Calculated properties

zeta-Mn2N (space group Pbcn); SevenNet-0 (machine-learned potential); formation enthalpy: -0.33 eV per atom
V12Sn2SiGe (space group Fm-3); r2SCAN; D_calc: 6.987 g/cm^3; average nearest-neighbor distance: 2.393 angstrom; cell length a: 9.664 angstrom; mean distance between the tin site and the 12 closest atoms: 2.731 angstrom
ZnSb2O6 (space group C2/m), at a pressure of 20 GPa; HSE06+BSE; RI at 589 nm (incl. excitons): 2.078
ZrIn2 (space group I41/amd); PET-OMat-S (machine-learned potential); formation enthalpy: -0.30 eV per atom [experimental value: formation enthalpy = -114.6 kJ/mol (298 K, drop solution calorimetry in liquid aluminium)]
AgMnF3 (space group Pm-3m), on the lattice of AgZnF3; LDA; average DOS within approximately ±0.2 eV of the Fermi level: 0.206 states/eV per atom; spin polarization near the Fermi level: 68.05 %; max. atomic spin moment ms: 3.850 μ_B
RaAg2SiS4 (space group I222), [010], [001] shear strain component = +2.4%; r2SCAN; hole effective mass mh* harmonically averaged over directions: 0.477 m0; strain energy: 0.506 meV per atom; shearing stress (τ): 0.294 GPa
PdNb2Se6 (space group C2/m), ε_biax = -1% in the (100) plane; r2SCAN+D3(BJ); maximum distance from Se to its first-shell neighbors: 2.733 angstrom; strain perpendicular to the (100) plane: 0.635 %
TiMo4 (space group C2/m), ε_biax = +2% in the (010) plane; r2SCAN; average DOS within approximately ±0.2 eV of the Fermi level: 0.604 states/eV per atom; strain energy: 12.58 meV per atom; direction-averaged in-plane stress σip (positive for tension): 6.515 GPa
Lu2IrCo (space group P4/mmm); PET-OMat-S (machine-learned potential); elastic constant C44: 57.40 GPa; Hill-averaged Poisson ratio: 0.298; polycrystalline longitudinal sound velocity: 3.801 km/s; polycrystalline transverse sound velocity: 2.039 km/s; Debye characteristic temperature from elastic data: 257.7 K
Gd3FeIn (space group Pm-3m); PET-OMat-S (machine-learned potential) (remark: without LO-TO splitting); highest Γ-point phonon frequency: 118 1/cm
RbMgLiTe2 (space group I-4m2); TM; effective mass of electrons: 0.38 m0
SrRh2Se6 (space group P-31m); PBEsol (remark: without LO-TO splitting); highest Γ-point phonon frequency: 212 1/cm
Mn2IrCo2PdGa2 (space group P-4m2); PBEsol; optical reflectance for 589 nm light: 52.10 %; RI at 193 nm: 1.619; k (193 nm): 1.813
HfSSe (space group C2/m); mBEEF; effective mass of electrons: 0.58 m0
NbSe2 (space group P63mc), ε_[11-20] = -1%, uniaxial; r2SCAN+D3(BJ); average DOS within approximately ±0.4 eV of the Fermi level: 0.717 states/eV per atom; strain energy: 0.993 meV per atom; uniaxial tensile stress (negative in compression): -1.365 GPa
Co3CuAl6 (space group P3m1); LDA; average DOS within approximately ±0.2 eV of the Fermi level: 0.621 states/eV per atom
C34H22S4 (space group C2/m), at a pressure of 1 GPa; HSE06+D3(BJ); calculated minimum direct band gap: 1.124 eV; hole effective mass mh* harmonically averaged over directions: 0.969 m0
RuPtNi4Si6 (space group Pmm2); SevenNet-l3i5 (machine-learned potential) (remark: doubtful: it relaxed to a cell whose proportions differ from the given one's by over 8%); formation enthalpy: -0.50 eV per atom
K2PbCd2Te4 (space group C2/m), [100] axis strained by +2%, remaining dimensions unchanged; SevenNet-l3i5 (machine-learned potential); strain energy: 1.169 meV per atom; uniaxial tensile stress (negative in compression): 0.477 GPa
hexagonal CrSi2, ε_[11-20] = +2%, uniaxial; HSE06; length of lattice vector c: 6.248 angstrom; D_calc: 5.175 g/cm^3; average nearest-neighbor distance: 2.432 angstrom; minimum first-shell coordination distance d_min of Si: 2.425 angstrom; maximum distance from Si to its first-shell neighbors: 2.555 angstrom; mean lateral strain ε_lat: -0.309 % [experimental value: unstrained CrSi2 (C40, P6222): density = 4910 kg/m³, or 4.91 g/cm³; unstrained CrSi2 (hexagonal, P6222): a = 4.428, c = 6.363 Å]
LuHBrI (space group P-3m1), P-3m1-type order, 25% pairs of dissimilar atoms; revPBE0; calculated band gap Eg: 4.83 eV
Ti2Mo5 (space group I4/mmm); HSE06; average DOS within approximately ±0.2 eV of the Fermi level: 0.694 states/eV per atom
IrF4 (space group Fdd2); r2SCAN; max. atomic spin moment ms: 0.697 μ_B
TiNi6P (space group P4/mmm); MACE-MPA-0 (machine-learned potential); formation enthalpy: -0.36 eV per atom
ZrHf4Co (space group P4/mmm); LDA; average DOS within approximately ±0.2 eV of the Fermi level: 1.086 states/eV per atom
ScMnPt4 (space group F-43m); r2SCAN+rVV10; average DOS within approximately ±0.2 eV of the Fermi level: 0.564 states/eV per atom; spin polarization near the Fermi level: -33.81 %; max. atomic spin moment ms: 4.350 μ_B
AuAlTiSe4 (space group I-4); r2SCAN; median optical transition energy: 3.113 eV
NbAu2Zn (space group Fm-3m), with the lattice vectors of NbRh2Zn; r2SCAN; average nearest-neighbor distance: 2.671 angstrom; mean distance between the gold site and the 8 closest atoms: 2.671 angstrom
NaCl-type ThN; r2SCAN; average DOS within approximately ±0.2 eV of the Fermi level: 0.471 states/eV per atom; average electron speed at the Fermi level: 7.362 10⁵ m/s; isotropic shear modulus μ (Hill approximation): 91.71 GPa; polycrystalline Young's modulus (Hill): 236.4 GPa; elastic constant C11: 339.4 GPa; elastic constant C12: 109.9 GPa
Pt3Ni3Cd2 (space group Pmmm); mBEEF; average DOS within approximately ±0.2 eV of the Fermi level: 0.603 states/eV per atom; spin polarization near the Fermi level: -45.13 %; max. atomic spin moment ms: 0.843 μ_B
Mg2Al2CdS6 (space group C2/m); SCAN; effective mass of electrons: 0.37 m0
Mn4NO (space group I41md); optB86b-vdW (remark: not the ground state); magnetization M: 1.36 μB per atom